With PBEsol0, we obtain for TlScSe2 (space group R-3m) a calculated direct band gap of 2.631 eV.

Calculations on K2Si2O5 (space group I41/a) (-2% biaxial strain in the (110) plane) with PBEsol yield an atomic volume of 16.2 Å^3/atom. Experiment gives unstrained K2Si2O5 (Cc) a volume of 15.15 Å³/atom (150 K, diffraction).

Calculations on ZrTa₂IrSi₄ (zirconium tantalum iridium silicide) (space group Pm, #6) with PBE yield an electronic density of states near the Fermi level (within about 0.2 eV) of 0.486 states/eV per atom.

Calculations on Sn₂PbSi₅ (tin lead silicide) (space group Cmm2, #35) (+2% biaxial strain in the (001) plane) with GFN1-xTB (tight binding) yield an elastic strain energy of 6.039 meV per atom and a half-trace of the in-plane stress tensor (compression negative) of 1.883 GPa.

Calculations on ilmenite-type ZnGeO₃ (space group R3̄, #148) (-0.5% biaxial strain in the (10-10) plane) with PBE yield a calculated band gap Eg of 2.14 eV.

Calculations on Cd₃S₂Te (space group I4̄m2, #119) with PBE yield an atomic volume of 29.2 Å^3/atom.

Calculations on a sheet of ReSTe with PBE yield an electronic density of states near the Fermi level (within about 0.2 eV) of 0.754 states/eV per atom.

Calculations on C15 NaPt2 (space group Fd-3m) with optB88-vdW yield a polycrystalline shear modulus in the Voigt-Reuss-Hill approximation of 70.83 GPa, a VRH-averaged elastic modulus E of 179.5 GPa, a stiffness matrix element C11 of 199.2 GPa, a stiffness matrix element C12 of 93.25 GPa, a stiffness matrix element C44 of 86.01 GPa and a Voigt-Reuss-Hill Poisson ratio ν_VRH of 0.267.